DFT results

## tetragonal zircon BVO
PBEsol results
volume: 14.3 Å³ per atom
observed: volume 14.63 Å³/atom (diffraction)